DFT results

Q: What does r2SCAN give for InAl₂NAs₂ in Cm (pressure: 4 GPa)?
A: The V/N is 19 Å^3/atom.

Task: estimate the PET-OMAD-S (machine-learned potential) result for HgPbSn₂Te₄ in P2/m.
Answer: V/N 31 Å^3/atom

Task: estimate the LDA result for CuHg₂AlSe₄ in I4̄.
Answer: V/N 24 Å^3/atom

Q: What does r2SCAN give for Na₄H₄TeS₃ in Cm?
A: The V/N is 18 Å^3/atom.

Task: estimate the PET-OMAD-S (machine-learned potential) result for InAsS in P21/m.
Answer: V/N 21 Å^3/atom

Q: What does PET-OMat-S+D3(BJ) (machine-learned potential) give for Te₄Sb₃AsSe₂ in Cm?
A: The V/N is 29 Å^3/atom.

Q: What does HSE06 give for MgHfZnGa in Pmmm?
A: The V/N is 18 Å^3/atom.

Q: What does CHGNet 0.3.0 (machine-learned potential) give for Hf3CO2 in Immm (-2% biaxial strain in the (001) plane)?
A: The V/N is 12 Å^3/atom.

Task: estimate the r2SCAN+rVV10 result for ZnCdAl₂As₂O₂ in P2₁.
Answer: V/N 17 Å^3/atom

Q: What does PBEsol give for Sn2GePb5 in Cmm2 (+3% biaxial strain in the (001) plane)?
A: The V/N is 38 Å^3/atom.

Task: estimate the PBEsol result for InAl₃P₂SbAs in Amm2 (pressure: 3 GPa).
Answer: V/N 23 Å^3/atom

Q: What does r2SCAN+D3(BJ) give for BiNO2F6 in Cmmm (at 6 GPa)?
A: The V/N is 12 Å^3/atom.

Task: estimate the HSE06+D3(BJ) result for BiAlSb₂S₆ in R3m.
Answer: V/N 22 Å^3/atom

Task: estimate the SG4 result for GaAl₄N₂P₃ in I4̄m2 (-0.8% isotropic strain within the (001) plane).
Answer: V/N 15 Å^3/atom

Task: estimate the r2SCAN+D3(BJ) result for W₂Mo₂S₇Se in P3m1 (+1.5% isotropic strain within the (0001) plane).
Answer: V/N 19 Å^3/atom

Q: What does PET-OMat-S (machine-learned potential) give for SrPd₂In in P6₃/mmc?
A: The V/N is 24 Å^3/atom.

Q: What does HISS give for Na2Pd3 in C2/m?
A: The V/N is 21 Å^3/atom.

Q: What does PBEsol give for K₆B₂AsP₃ in P1?
A: The V/N is 29 Å^3/atom.

Q: What does HSE06 give for RbKTl2Cl4 in P2/m?
A: The V/N is 35 Å^3/atom.

Q: What does PET-OMAD-S (machine-learned potential) give for Li₂BaTiO₄ in I4̄2m?
A: The V/N is 13 Å^3/atom.

Task: estimate the LDA result for Ti₂GaN MAX phase.
Answer: V/N 12 Å^3/atom

Q: What does MACE-MPA-0 (machine-learned potential) give for Cd₃SnSe₂Te₂ in Fmm2?
A: The V/N is 28 Å^3/atom.

Task: estimate the MACE-MPA-0 (machine-learned potential) result for ordered Mg₀.₅Cd₀.₅Te in R3m.
Answer: V/N 36 Å^3/atom

Task: estimate the HSE06 result for Ga₄AlN₄Sb in Imm2.
Answer: V/N 13 Å^3/atom

Task: estimate the LDA result for Cs₂Li₂TiTe₄ in C222.
Answer: V/N 33 Å^3/atom

Task: estimate the AM05 result for CsCl-type FeSi (pressure: 12 GPa).
Answer: V/N 10 Å^3/atom

Q: What does r2SCAN give for Ta₃Ru₄Al in Cmmm?
A: The V/N is 15 Å^3/atom.

Task: estimate the LDA result for C₂H₃AgClN in P2₁/m.
Answer: V/N 12 Å^3/atom

Q: What does PBEsol give for BeZn4S4Te in R3m (-1.2% uniaxial strain along [11-20])?
A: The V/N is 20 Å^3/atom.

Q: What does PBEsol give for tetragonal PdO?
A: The V/N is 12 Å^3/atom.
When it is measured, the volume is 12.23 Å³/atom (diffraction).

Task: estimate the r2SCAN+D3(BJ) result for LaOH in F-43m.
Answer: V/N 15 Å^3/atom

Task: estimate the TPSS result for alpha-GeTe in R3m (at 2 GPa).
Answer: V/N 25 Å^3/atom
In the lab, GeTe (Fm-3m) at ambient pressure shows a volume of 26.81 Å³/atom (diffraction).